DFT results

r²SCAN with the coupling to phonons gives RhRuTi2 [No. 225] (spin-orbit: if heavy) a Sommerfeld coefficient γ (r2SCAN, SOC-corrected where applicable) of 13.98 mJ/(mol K²). r2SCAN meta-GGA predicts that AlMgLiF6 [No. 102] has a mean atomic volume of 10.0 Å³/atom. r2SCAN meta-GGA predicts that TiLiOF [No. 7] has an E_f of -2.56 eV/atom. r²SCAN+U gives Mo3IrLiO8(11-20) surface [No. 186] a surface energy σ of 1.53 J m-2. When Cr2Ba3O8 (R-3m) is measured, the volume is 15.74 Å³/atom (diffraction). r²SCAN+U predicts that Cr2Ba3O8 [No. 15] has a mean atomic volume of 15.7 Å³/atom. phonons alone in r²SCAN, at 300 K predicts that Bi2TaTi [No. 99] has an electron λ_mfp (300 K, r2SCAN) of 16.4 nm. r2SCAN meta-GGA gives HfCdS3 [No. 148] a net magnetic moment μ of 0.00 μB per atom. r²SCAN+rVV10 predicts that the (120) surface of InAl4P5 [I-4] has an ionization potential of 5.90 eV. As measured, Y2Si2O7 (C2/m) has a thermal conductivity of 6.3 W/(m K) (polycrystal, 295 K, steady-state thermoreflectance). r2SCAN meta-GGA gives β-Y2Si2O7 [C2/m] (temperature: 300) a κ_ph ∥ c (300 K, BTE, r2SCAN) of 8.28 W m-1 K-1 and a phonon thermal conductivity divided by linear expansion coefficient at 300 K from r2SCAN of 4.82 MW/m. r²SCAN+rVV10 predicts that InSiSe3 [No. 12] has a K_0 of 33 GPa. the Boltzmann equation for a metal (on r²SCAN's electron-phonon coupling, with PBEsol's spin-orbit correction) predicts that Al7Hf6 [No. 166] has an electronic mean free path ℓ at T = 300 K from r²SCAN, with any spin–orbit coupling correction included of 7.7 nm, a ρ_ph(300 K) of 47.73 micro-ohm cm, an electrical resistivity of a square nanowire 8 nm wide at 300 K (r2SCAN, with any SOC correction) of 69.1 micro-ohm cm, an electron transport relaxation time τ_tr at 300 K (Drude model, r2SCAN, incl. any SOC correction) of 19.4 fs, a ρ_max/ρ_min over directions (r2SCAN, SOC-corrected where applicable) of 1.42 and a minimum over directions of the phonon-limited resistivity ρ at 300 K (r2SCAN, with SOC correction if any) of 38.31 micro-ohm cm. r²SCAN, at 300 K with vibrations gives wurtsalt ZnZrN2 [P3m1] a r2SCAN volume at 300 K including vibrational effects of 12.42 Å³/atom. r2SCAN meta-GGA gives Ba4BiZr2SbO12 [R3] a theoretical Kane parameter E_p for the transition across the lowest direct bandgap of 1.32 eV. HSE06 hybrid DFT predicts that kesterite-type ZnCu2SiTe4 has an E_f of -0.32 eV/atom. HSE06 with spin-orbit coupling gives BiCuSr2 [No. 225] a HSE06+SOC band gap of 0.22 eV and an E_inv (HSE06, negative for inverted bands) of 0.29 eV. r²SCAN+rVV10 gives CoTcSc2 [No. 225] an E_f of -0.14 eV/atom.